| compound | space group | case | theory | remark | result | experimental value |
|---|---|---|---|---|---|---|
| VWCu$_2$ | #65 | - | GGA-PBEsol | - | volume per atom 12.9 Å^3/atom | - |
| CuInSiTe$_4$ | #82 | - | DD-RSH-CAM | - | calculated minimum direct energy gap 1.975 eV | - |
| Ga2AlN3 | P3m1 | at 5 GPa | HSE06 hybrid DFT | - | calculated bandgap 3.82 eV | Ga2AlN3 (alloy, P63mc): band gap = 4.09 eV (film, photoluminescence peak) |
| BaPt2As | I-42d | -3% uniaxial strain along [110] | OFR2 | doubtful | density of states N(E) averaged over approximately E$_F$ ± 0.2 eV 0.291 states/eV per atom | - |
| V$_2$MoCr | #216 | (001) plane strained biaxially by +1.5% | HSE12s | - | density of states N(E) averaged over approximately E$_F$ ± 0.2 eV 0.788 states/eV per atom; mean Fermi velocity ⟨v$_F$⟩ 5.286 10⁵ m/s; E$_{strain}$ 6.119 meV/atom; mean in-plane stress (negative in compression) 5.320 GPa | - |
| strontium pyroniobate | #36 | - | r2SCAN meta-GGA | without LO-TO splitting | highest-frequency Γ mode without LO–TO splitting 859 cm^-1 | highest zone-centre phonon = 864.9 cm⁻¹ (300 K, Raman scattering) |
| IrBiS | Pca21 | - | DD-r2SCANH | - | calculated bandgap 1.07 eV | - |
| Pb$_4$CdS$_5$ | #87 | - | BLYP | - | volume per atom 27.8 Å^3/atom | - |
| HfNb$_2$C$_2$N | #156 | - | GGA-PBEsol | - | E$_{form}$ -1.02 eV per atom | - |
| KCdTlCl$_6$ | #149 | - | DFT-LDA | doubtful: it relaxed to a cell whose proportions differ from the given one's by over 8% | volume per atom 27.6 Å^3/atom | - |
| Ga$_2$AsBi | #122 | - | PET-OMAD-S (machine-learned potential) | - | Voigt–Reuss–Hill shear modulus 27.14 GPa; E$_{VRH}$ 68.84 GPa; elastic stiffness c11 74.53 GPa; elastic stiffness c12 37.20 GPa; elastic stiffness c13 37.66 GPa; elastic stiffness c33 71.66 GPa | - |
| TiSnPtS$_6$ | #146 | - | SevenNet-0+D3(BJ) (machine-learned potential) | doubtful: it relaxed to a cell whose proportions differ from the given one's by over 8% | K$_0$ 43 GPa | - |
| MnRuNiAl | F-43m | - | PET-OMat-S (machine-learned potential) | - | longitudinal wave speed c$_L$ in a polycrystal 6.253 km s⁻¹; transverse acoustic velocity v$_T$ in polycrystalline form 3.304 km s⁻¹; Θ$_D$ (elastic) 469.1 K | - |
| Rb$_2$P$_2$SO$_5$ | #44 | - | GGA-PBEsol | - | hole effective mass m$_h$* harmonically averaged over directions 1.901 m_0 | - |
| Pt$_2$CdZn | #47 | - | r2SCAN meta-GGA | - | density of states N(E) averaged over approximately E$_F$ ± 0.2 eV 0.208 states/eV per atom; mean Fermi velocity ⟨v$_F$⟩ 11.02 10⁵ m/s; Drude ħω_p (rms average over x, y and z) 6.969 eV; orientation-averaged ρλ product 12.57 10⁻¹⁶ Ω m² | - |
| PdPtB$_2$ | #119 | pressure: 4.5 GPa | r2SCAN meta-GGA | - | volume per atom 13.2 Å^3/atom | - |
| tantalum(V) oxide | #12 | pressure: 3 GPa | r2SCAN meta-GGA | - | volume per atom 13.2 Å^3/atom | Ta2O5 (Pmmm) at ambient pressure: volume = 12.73 Å³/atom (diffraction) |
| RbHgInF$_6$ | #149 | - | HSE06 hybrid DFT | - | calculated bandgap 4.98 eV | - |
| MoMnAl | #107 | - | MACE-MPA-0 (machine-learned potential) | - | E$_{form}$ -0.25 eV per atom | - |
| Au$_3$Mn$_2$ | #139 | - | r2SCAN meta-GGA | not the ground state | density of states N(E) averaged over approximately E$_F$ ± 0.2 eV 0.339 states/eV per atom; spin polarisation near the Fermi level -17.38 %; Voigt–Reuss–Hill shear modulus 30.43 GPa; E$_{VRH}$ 84.60 GPa; max. atomic spin moment m$_s$ 4.254 μB; Poisson's ratio from the Hill-averaged bulk and shear moduli 0.390 | - |
| InAl$_3$PSb$_3$ | #160 | uniaxial [11$\bar{2}$0] strain of -1% | r2SCAN meta-GGA | - | E$_{strain}$ 0.784 meV/atom; uniaxial stress (tension positive) -0.886 GPa | - |
| La$_6$MoO$_{12}$ | #148 | pressure: 2 GPa | PET-MAD-S 1.6 (machine-learned potential) | - | volume per atom 15.7 Å^3/atom | - |
| K3AlP2 | Ibam | - | HSE06 hybrid DFT | - | lowest ω$_{opt}$(Γ) (< 0 if imaginary) 64.52 cm^-1 | - |
| Ga$_3$AlPAs$_3$ | #38 | - | r2SCAN meta-GGA | - | calculated bandgap 1.39 eV | - |
| LaNiSi$_2$ | #160 | - | GGA-PBEsol | - | phonon-limited basal-plane resistivity at 300 K 34.98 μΩ·cm; ρ$_{ph}$(300 K) along c 54.94 μΩ·cm; electron-phonon coupling constant λ 0.424; average distance an electron travels between collisions at 300 K 4.681 nm | - |
| SrCu3 | R-3m | - | PET-OMat-S (machine-learned potential) | - | K$_0$ 53 GPa | - |
| Cu$_2$SbTe | #187 | - | MACE-MPA-0 (machine-learned potential) | - | lowest ω$_{opt}$(Γ) (< 0 if imaginary) 54.08 cm^-1 | - |
| YCuOSe | #129 | pressure: 10 GPa | N12 | - | lowest ω$_{opt}$(Γ) (< 0 if imaginary) 102.3 cm^-1; average electronic part of the relative permittivity 8.065; mean long-wavelength refractive index 2.840; n$_e$ − n$_o$ -0.231 | - |
| potassium hexafluorotantalate | #132 | - | rSCAN | doubtful: it includes the strain energy of another functional's geometry | E$_{form}$ -3.51 eV per atom | - |
| Y2O2ClI | P4mm | - | mBEEF | - | E$_{form}$ -3.23 eV per atom | - |
| ZrMoS$_3$Te | #156 | - | r2SCAN+rVV10 | - | mass per unit volume 5.143 g/cm³; mean distance to the closest neighbouring atom 2.548 Å; length of lattice vector a 3.510 Å; cell parameter along the c axis 12.44 Å; mean bond length between the Mo site and its 6 nearest neighbours 2.466 Å | - |
| chalcopyrite zinc tin nitride | #122 | pressure: 7.5 GPa | SevenNet-l3i5+D3(BJ) (machine-learned potential) | without LO-TO splitting | highest-frequency Γ mode without LO–TO splitting 688 cm^-1 | - |